Simulation summary

optB88-vdW run on Pb2Pt2SSe3 (space group P4mm) finished: enthalpy of formation = -0.29 eV atom⁻¹
DFT (PBEsol) run on wurtzite-stannite MgCu2SiSe4, +1.5% (010) biaxial strain (remark: doubtful) finished: hole eff. mass (directional harmonic avg.) = 0.359 m0
HISS run on Co2NiPd (space group P4/nmm), same cell size and shape as Co2PtPd finished: electronic density of states near the Fermi level (within about 0.2 eV) = 0.279 states/eV per atom, spin polarisation near the Fermi level = -13.69 %, maximum spin magnetic moment on a single atom = 2.411 Bohr magnetons
rev-vdW-DF2 run on H2TeNF5 (space group P2_1) finished: a = 5.150 angstrom, lattice parameter b = 8.873 angstrom, length of lattice vector c = 5.183 angstrom, mass density = 3.613 g/cm3, average nearest-neighbor distance ⟨dNN⟩ = 1.604 angstrom, conventional unit-cell parameter β = 112.2 degrees [experiment: a = 5.163, b = 9.083, c = 5.262 Å (single crystal, 160 K, single-crystal X-ray diffraction, on the paper's own axes)]
PET-OMAD-S (machine-learned potential) run on ordered In0.8Al0.2P0.6As0.4 (space group Imm2) finished: enthalpy of formation = -0.26 eV atom⁻¹
PET-MAD-S 1.6+D3(BJ) (machine-learned potential) run on ordered Mg0.4Cd0.6Se0.6Te0.4 (space group R3m), -1.5% (10-10) biaxial strain finished: average volume per atom = 29.4 A^3/atom
hybrid DFT (HSE06) run on MoPt2Se6 (space group C2/m) finished: magnetic moment per atom = 0.24 Bohr magnetons per atom
DFT (LDA) run on TaV3B4 (space group Pm) (remark: doubtful: it includes the strain energy of another functional's geometry) finished: relative energy E_rel (reference: Cm ordering) = -3.273 meV/atom
PBEsol+D3(BJ)+SOC run on BaMgAgGa (space group R3m), at 1.5 GPa finished: calculated bandgap energy = 0.00 eV
hybrid DFT (HSE06) run on CrV2CN2 (space group Fmmm) finished: magnetic moment per atom = 0.16 Bohr magnetons per atom
hybrid DFT (HSE06) run on ordered GeSe0.25Te0.75 (space group Cm), -3.6% (001) biaxial strain, out-of-plane dimension fixed finished: calculated bandgap energy = 0.46 eV
SevenNet-l3i5 (machine-learned potential) run on Co2C (space group Pnnm), +0.8% uniaxial strain along [001] finished: average volume per atom = 9.2 A^3/atom [experiment: unstrained Co2C (Pnnm): volume 9.38 Å³/atom (diffraction)]